GaCdAsS (Pmn2₁)
functional: DFT (r2SCAN)
electronic dielectric permittivity ε_el (r2SCAN meta-GGA): 8.03

Mn₂HoSi₂ (I4/mmm)
functional: DFT (r2SCAN)
volume: 15.6 Å³/atom
measured: volume = 15.93 Å³/atom (diffraction)

spinel CdY₂Se₄, temperature: 300, grain: 50, mass of: Cd, mass: 24.3
functional: Boltzmann equation in r2SCAN+rVV10, with Cd's mass set to 24.3
off-diagonal share of the phonon thermal conductivity at 300 K from r2SCAN Boltzmann transport with one atomic species assigned a different mass: 4.47 %
four-phonon scattering fraction for heat-carrying modes at 300 K from the Boltzmann transport equation with r2SCAN and an altered atomic mass for one element: 12.0 %
phonon MFP at 50% κ_L accumulation at 300 K from the r2SCAN BTE with the atomic mass of one element modified: 78.8 nm
lattice thermal conductivity along the a axis at 300 K from the Boltzmann transport equation in r2SCAN with the atomic mass of one element changed: 4.81 W m-1 K-1
κ_L along b at 300 K (r2SCAN, phonon BTE, modified mass for one element): 4.81 W m-1 K-1
κ_L along c at 300 K (r2SCAN BTE, mass of one atomic species changed): 4.81 W m-1 K-1

LiMgAlMo3O12 (P-1)
functional: an independent-particle absorption spectrum (r2SCAN, shifted to HSE06's gap)
computed offset of the absorption edge above E_g: 0.11 eV
589 nm birefringence: 0.038
refractive index n (λ = 589 nm): 1.93

In₂ZnGeAs₄ (I4̄2m)
functional: hybrid DFT (HSE06)
smallest vertical energy difference, up to 5 eV, between the electron band and the next band near the conduction band edge in HSE06: 1.27 eV

Ti₂HfN₂ (Immm)
functional: DFT (r2SCAN)
ξ_clean (r²SCAN): 1636 nm
London penetration depth λ_L in the clean limit: 56 nm
λ⟨ω²⟩ (r2SCAN): 709 meV²
r2SCAN logarithmically averaged phonon energy ħω_log: 32.3 meV

K3Cu3P2 (R-3m), (0001) surface
functional: r2SCAN+rVV10
specific surface energy: 0.40 J m⁻²

Zr3Al (P63/mmc)
functional: DFT (r2SCAN)
volume: 21.1 Å³/atom
measured: Zr3Al (Pm-3m): volume = 21.18 Å³/atom (diffraction)

CdMgTeS (R3m)
functional: DD-RSH-CAM with spin-orbit coupling
computed energy gap: 1.76 eV

Pb2Sb2Te4S (P-3m1)
functional: r2SCAN+rVV10
net magnetic moment μ: 0.00 μ_B/atom

Ga₂SiTe (I4̄2d)
functional: r2SCAN+rVV10
r2SCAN phonon thermal conductivity in the a direction at 300 K from Boltzmann transport theory: 12.75 W m-1 K-1
κ_ph(300 K) parallel to b from the Peierls–Boltzmann equation at the r²SCAN level: 12.75 W m-1 K-1
lattice thermal conductivity along [001] at 300 K obtained by solving the BTE with r2SCAN force constants: 11.10 W m-1 K-1
cutoff MFP giving half of the total lattice thermal conductivity at 300 K by the BTE with the r2SCAN meta-GGA: 165.3 nm
mean κ_lat at 300 K with no phonon–isotope scattering (r2SCAN phonon BTE): 12.60 W m-1 K-1
r2SCAN BTE 4ph share of heat-carrying phonon scattering at T = 300 K: 10.2 %

(312̄)-oriented ZnAgCa surface (C2/m)
functional: DFT (r2SCAN)
work function φ: 3.31 eV

(010)-oriented Ti₂SrBa₂O₇ surface (Fmm2)
functional: DFT (r2SCAN)
specific surface energy: 0.41 J m⁻²

Pt₃Cs₂Se₄ (Fmmm)
functional: DFT (r2SCAN)
G: 9 GPa
Young's modulus: 24 GPa

La₃SiN₄F (Pnma)
functional: Meep, on r2SCAN with the gap of HSE06
flat-lens zone efficiency at λ = 365 nm: 76.2 %

NbW3 (Fm-3m), (111) surface
functional: r2SCAN+rVV10
specific surface energy: 3.97 J m⁻²

Tl₂Ca₂N (P3̄m1), spin-orbit: if heavy
functional: the Boltzmann equation for a metal (r2SCAN, scaled by Ziman's formula, with PBEsol's spin-orbit correction)
phonon-limited resistivity at 77 K from the Ziman formula (r2SCAN, including any spin-orbit correction): 25.72 μΩ cm

Sr2Zr7O16 (R-3)
functional: hybrid DFT (HSE06)
lattice thermal conductivity along the a axis at 300 K from the Boltzmann transport equation with HSE06: 5.44 W m-1 K-1
HSE06 phonon thermal conductivity in the b direction at 300 K from Boltzmann transport theory: 5.44 W m-1 K-1
HSE06 κ_ph(300 K) along the crystallographic c axis from the Peierls–Boltzmann equation: 6.39 W m-1 K-1
κ-weighted median phonon MFP (HSE06, BTE, 300 K): 36.4 nm
mean lattice contribution to the thermal conductivity at 300 K with all elements monoisotopic (Boltzmann equation, HSE06): 5.78 W m-1 K-1
relative weight of the four-phonon channel in the scattering of phonons that carry heat, from HSE06-based Boltzmann transport at 300 K: 3.6 %

zinc-blende AlAs (F4̄3m)
functional: PBEsol, with HSE06's band energies
ambipolar carrier mobility: 296 cm² V⁻¹ s⁻¹

Y4Zn3Ga (Pmm2)
functional: DFT (r2SCAN)
mass density: 5.49 g/cm^3
E_compound − E_competing phases: 30 meV/atom
E_coh: 3.42 eV/atom
D(E_F): 0.75 per eV per atom

AuCu3-type YIn3 (Pm-3m)
functional: DFT (r2SCAN)
r2SCAN square-wire resistivity ρ (w = 8 nm, T = 300 K, any SOC correction included): 28.4 μΩ cm
Drude momentum relaxation time of electrons at 300 K in r2SCAN, with any spin-orbit coupling correction included: 8.5 fs
phonon-limited resistivity at 77 K from the Ziman formula (r2SCAN, including any spin-orbit correction): 2.66 μΩ cm
unscreened free-carrier plasma energy (r2SCAN meta-GGA, any SOC correction included): 6.56 eV
r2SCAN phonon-limited temperature coefficient of resistivity α at 300 K with any correction for spin-orbit coupling: 0.347 % per K
ratio of worst-direction to best-direction resistivity in r2SCAN, after any SOC correction: 1.00

ZnCd₂MgSe₄ (I4̄)
functional: r2SCAN+rVV10
net magnetic moment μ: 0.00 μ_B/atom

V₂Ca₃O₈ (Cmce)
functional: r2SCAN0
net magnetic moment μ: 0.00 μ_B/atom

Co₂NbB (P2₁/c)
functional: DFT (r2SCAN)
G: 150 GPa
Young's modulus: 372 GPa

ScCuBa₂O₄ (P4/mmm)
functional: HSE06, on the structure from r2SCAN
high-frequency dielectric constant (HSE06): 4.06

Hg2CdO2(SO4) (P-1), element: O, site: O2
functional: the Bethe-Salpeter equation for an X-ray absorption spectrum (on r2SCAN's bands)
remark: at one of O's 6 sites
BSE-calculated cross-section σ at the first peak of the oxygen K-edge NEXAFS spectrum: 2.36 Mb

orthorhombic TiCaO₃
functional: DD-r2SCANH
computed energy gap: 4.34 eV
measured: band gap = 3.49 eV (perovskite, commercial sample)

RhTaP (Pnma)
functional: DFT (r2SCAN)
width of the spectral range with hyperbolic behavior: 0.00 eV
chroma C*: 2
L* colour parameter: 76.6
CIE a*: 1
b*: 2
smallest eigenvalue of the plasma frequency tensor: 3.08 eV

Er2InH2 (I4/mmm)
functional: Boltzmann equation in r2SCAN
remark: without scattering by electrons; metallic, and in good metals electrons carry most of the heat; the lattice part leaves out scattering by electrons, so may be too high
κ_L,max/κ_L,min at 300 K (r2SCAN, BTE): 1.03
κ_lat along the lowest-conductivity axis (T = 300 K, BTE, r²SCAN): 9.77 W m-1 K-1
r2SCAN direction-averaged lattice thermal conductivity κ_L at 300 K: 9.87 W m-1 K-1

Ho2SeS2 (Fddd)
functional: hybrid DFT (HSE06)
remark: 4f moments left out
net magnetic moment μ: 0.00 μ_B/atom

SnAlV₆ (Pm3̄)
functional: DFT (r2SCAN)
highest magnetic moment on any atom: 1.32 μ_B
volume magnetization μ_0M: 0.00 T
Fermi-level spin polarization magnitude: 0.00 %
lowest energy among non-FM spin configurations, referenced to FM: -27 meV per magnetic atom

BeCd₃Te₄ (P4̄3m)
functional: AMSET (r2SCAN's bands fitted to HSE06's, with spin-orbit coupling)
AMSET-calculated electron mobility μ_e at 300 K: 407 cm² V⁻¹ s⁻¹
peak n-type thermoelectric power factor S²σ at 300 K from AMSET: 7.0 μW/(cm K²)
AMSET thermopower at n = 10¹⁹ cm⁻³ and T = 300 K: -97 uV/K
maximum figure of merit zT under electron doping at 300 K using an assumed lattice thermal conductivity: 0.18
AMSET-calculated n-type mobility at 300 K along the axis with the second-highest mobility: 407 cm² V⁻¹ s⁻¹
inverse electron lifetime due to polar phonons in the impurity-free crystal at 300 K: 30.5 per ps